Simulation summary

We ran MS0 on magnesium boron nitride in P4/mmm (+0.8% equibiaxial strain in (001)) and found that its atomic volume is 10.7 Å³ per atom. Measurements on unstrained Mg3BN3 (P63/mmc) find a volume of 12.46 Å³/atom (diffraction).